DFT results

HSE06 gives a manganese substitutional on lithium (site 1 of 2) in β-lithium phosphate (doped with 16.7% manganese) (remark: doubtful: the cells may differ in a second way, such as a distortion that only some of them made, so their differences needn't come from the stated change) a calculated widest DOS gap near the Fermi level E$_F$ of 2.093 eV, a calculated HOMO-LUMO energy gap ΔE$_{HL}$ of 1.811 eV and a maximum local spin moment of 3.718 μB. Experiment gives undoped Li3PO4 (Pnma) an optical gap of 8.16 eV (single crystal, 293 K, optical absorption edge at K = 100 cm-1).
HSE06+D4 gives a neutral gallium monovacancy (site 3 of 3) in AlGa$_3$In$_2$P$_6$ in P3m1 (36 atoms per supercell) (remark: doubtful: the moment doesn't fit the electron count, so bands are partly filled on this k-mesh) a calculated widest DOS gap near the Fermi level E$_F$ of 1.020 eV, a calculated HOMO-LUMO energy gap ΔE$_{HL}$ of 0.000 eV, a total magnetic moment per cell of 2 μB and a maximum local spin moment of 0.290 μB.